Formula & Symmetry & Case & Theory & Result & experiment \\
\hline
ordered Zr$_{0.5}$Ti$_{0.5}$Si(100) surface & Pmn2$_1$ & thickness t = 7.4 Å & rev-vdW-DF2 & N(E) within ~0.2 eV of E$_F$ 0.595 states/eV per atom & - \\
TiTaRu2 & P4/mmm & - & r²SCAN+rVV10 & N(E) within ~0.2 eV of E$_F$ 0.860 states/eV per atom; mean magnitude of the group velocity on the Fermi surface 3.011 10⁵ m/s & - \\
hcp Ni & P63/mmc & - & WC & N(E) within ~0.2 eV of E$_F$ 1.893 states/eV per atom; mean magnitude of the group velocity on the Fermi surface 2.244 10⁵ m/s; spin polarisation of the electronic states near the Fermi level -82.20 %; largest on-site spin moment 0.645 μB & Ni (Fm-3m): ordered moment = 0.6 μB (for Ni, reduced to saturation at 0 K) \\
CN$_2$Ta$_3$(010) surface & Amm2 & thickness t = 4.6 Å & RPBE & N(E) within ~0.2 eV of E$_F$ 1.062 states/eV per atom & - \\